formula  symmetry  case  functional  remark  result  expt.
Ti2W2S7Se  P3m1, no. 156  -  r2SCAN+D3(BJ)  -  volumetric mass density 5.638 g/cm^3; average nearest-neighbor distance 2.422 Å; unit-cell parameter a 3.254 Å; c 24.63 Å; avg. NN distance at the Ti site (6 neighbors) 2.434 Å  -
MnBaAs  P4/nmm, no. 129  -  r2SCAN+D3(BJ)  doubtful: it relaxed to a cell whose proportions differ from the given one's by over 8%  average volume per atom 29.8 Å³ per atom  -
TiNbMoZn  P4mm  -  PET-OMat-S (machine-learned potential)  -  G_VRH 50.75 GPa; E_VRH 136.0 GPa; C11 246.5 GPa; C12 110.0 GPa; C13 102.4 GPa; C33 175.6 GPa  -
2H-SiC  P63mc  -0.8% uniaxial strain along [1-100]  PET-OMat-S (machine-learned potential)  -  average volume per atom 10.4 Å³ per atom  unstrained SiC (P63mc): volume 10.34 Å³/atom (diffraction)
Pd3Ta  Fmmm, no. 69  -  WC  -  density of states within about 0.4 eV of the Fermi energy 0.402 states/eV per atom  -
La3Fe2Au2  C2/m  -  PET-OMat-S (machine-learned potential)  -  Debye temperature derived from elastic moduli 176.1 K  -
Ti2ZrS4Se2  P3m1  -  r2SCAN+D3(BJ)  without LO-TO splitting  ω_max(Γ) 363 cm-1  -
Al2CuNi2  P3m1, no. 156  -  HSE12s  -  average volume per atom 13.1 Å³ per atom  -
SnV  P6/mmm, no. 191  -  HSE06  -  density of states within about 0.2 eV of the Fermi energy 0.486 states/eV per atom  -
In2Zr4BC  P-3m1, no. 164  -  MACE-MPA-0 (machine-learned potential)  -  heat of formation -0.60 eV per atom  -
InNaCs2I4  P2/m, no. 10  ε_biax = +2% in the (001) plane  PBEsol  -  calculated minimum vertical band gap 2.733 eV  -
NiAs-type barium monoxide  P63/mmc, no. 194  -  HSE06  doubtful: it includes the strain energy of another functional's geometry  heat of formation -2.59 eV per atom  BaO (Fm-3m): formation enthalpy -133.5 kcal/mol (298 K)
Zn4Hg2SeTe5  P3m1, no. 156  -  MACE-MPA-0 (machine-learned potential)  -  average volume per atom 31.1 Å³ per atom  -
PtCoW  Imm2, no. 44  +1% [010] uniaxial strain  r²SCAN  -  distance from Pt to its farthest first-shell neighbor 2.719 Å; average lateral strain -0.395 %  -
InScLaN3  P2/m, no. 10  -  HSE06  -  calculated minimum vertical band gap 1.685 eV  -
Cu2LaGe2  I4/mmm, no. 139  -  HISS  -  average volume per atom 18.1 Å³ per atom  -
Sn3Ge3Si2  Pmm2, no. 25  -  GFN1-xTB (tight binding)  without LO-TO splitting  ω_max(Γ) 363 cm-1  -
Mn2NbTa3  Fmm2, no. 42  -  PBEsol+DMFT  -  largest local d moment surviving at long times in the paramagnet 0.540 μ_B; max. instantaneous d moment 2.051 μ_B; QP mass enhancement 1.316  -
KNaOsO4  I-4  -  r²SCAN  -  average volume per atom 19.2 Å³ per atom  -
CdMg2Se3  Cmc21, no. 36  -  r²SCAN  -  volumetric mass density 4.062 g/cm^3; average nearest-neighbor distance 2.586 Å; unit-cell parameter a 12.77 Å; b lattice parameter 7.372 Å; c 6.913 Å; average bond length from Se to its 4 closest atoms 2.602 Å  -
InAgC4N4  P-43m, no. 215  pressure: 6 GPa  PBEsol  -  average volume per atom 22.4 Å³ per atom  -
TaO  P4/nmm  +1.2% uniaxial strain along [001]  AM05  -  calculated bandgap energy 0.00 eV  -
PdScSi  P-6m2, no. 187  -  vdW-DF  -  density of states within about 0.4 eV of the Fermi energy 0.455 states/eV per atom  -
HfTa2C3  Immm  -  HSE06  -  average volume per atom 11.4 Å³ per atom  -